## tetragonal Rb2MgI2Cl2 in I4/mmm
GGA-PBEsol results
atomic volume: 38.4 A^3/atom

## trigonal Mg3Zn3S5Se in P3m1
GGA-PBEsol results
atomic volume: 21.4 A^3/atom

## cubic NiSi2 (nickel disilicide) in Fm-3m, +3% strain applied along the [110] axis
BEEF-vdW results
atomic volume: 13.6 A^3/atom
experimental value: unstrained NiSi2 (Fm-3m): volume 13.17 Å³/atom (diffraction)

## monoclinic ZnGa2SiAs3P in Cm
HSE results
atomic volume: 21.6 A^3/atom

## tetragonal LaBi2O4I in P4/mmm
r²SCAN results
atomic volume: 19.7 A^3/atom
experimental value: volume 19.32 Å³/atom (diffraction)

## RbIn4I5 in I4/m, +0.75% biaxial strain in the (001) plane
r²SCAN results
atomic volume: 44.7 A^3/atom

## orthorhombic Hf4Zr2TiCrN4 in Imm2
PET-OMat-S (machine-learned potential) results
atomic volume: 14.6 A^3/atom

## 3R-niobium diselenide
rVV10 results
atomic volume: 22.8 A^3/atom
experimental value: volume 21.62 Å³/atom (diffraction)

## rhombohedral CaYTeSe in R3m
GGA-PBEsol results
atomic volume: 26.5 A^3/atom

## rhombohedral silver antimony telluride
GGA-PBEsol results
atomic volume: 27.0 A^3/atom
experimental value: AgSbTe2 (P4/mmm): volume 27.91 Å³/atom (293 K, diffraction)

## rhombohedral Ni5Pd in R32
HSE results
atomic volume: 12.3 A^3/atom

## tetragonal SrRh4P3 in P4/mmm
PET-MAD-S 1.6 (machine-learned potential) results
atomic volume: 16.8 A^3/atom

## trigonal RbCdTlCl6 in P312
MS-PBEl results
atomic volume: 34.7 A^3/atom

## cubic MgPtSn in F-43m
PBEsol+SOC results
atomic volume: 20.5 A^3/atom

## trigonal CsLaSe2O8 in P-3m1
r²SCAN results
atomic volume: 21.7 A^3/atom

## tetragonal Nb7V in I4/mmm
OFR2 results
atomic volume: 17.1 A^3/atom